First-principles data

## InI [Cmcm, No. 63]
r2SCAN results
lattice parameter along the a axis: 4.881 Å
b: 12.883 Å
lattice parameter c: 4.813 Å
experimental value: a = 4.75, b = 12.76, c = 4.91 Å (diffraction, on the paper's own axes)

## AlB2-type ErSi$_2$
HSEsol results
lattice parameter along the a axis: 4.023 Å
lattice parameter c: 3.852 Å
experimental value: a = 3.78 Å (hexagonal)

## spessartine garnet Mn$_3$Al$_2$Si$_3$O$_{12}$
revPBE+D3 results
remark: D3 may have made this false
lattice parameter along the a axis: 11.631 Å
experimental value: a = 11.61 Å (spessartite)

## rock-salt NaBr
r2SCAN+rVV10 results
lattice parameter along the a axis: 5.897 Å
experimental value: a = 5.9 Å (fcc, 0 K, extrapolated from room temperature to static limit, zero-point motion removed)

## calcite-type VBO$_3$
r2SCAN+D3 results
lattice parameter along the a axis: 4.611 Å
lattice parameter c: 14.454 Å
experimental value: a = 4.573, c = 14.32 Å (diffraction)

## antifluorite Mg$_2$Ge
r2SCANh results
lattice parameter along the a axis: 6.356 Å
experimental value: a = 6.392 Å (fluorite type (C1))

## K$_2$WO$_4$ [C2/m, No. 12]
r2SCANh results
lattice parameter along the a axis: 12.364 Å
b: 6.085 Å
lattice parameter c: 7.520 Å
crystallographic angle β: 115.76 deg
experimental value: a = 12.39, b = 6.105, c = 7.56 Å (crystal structure determination, on the paper's own axes)

## Ni$_2$HfGa [Fm-3m, No. 225]
r2SCAN+rVV10 results
lattice parameter along the a axis: 6.003 Å
experimental value: a = 6.045 Å (diffraction)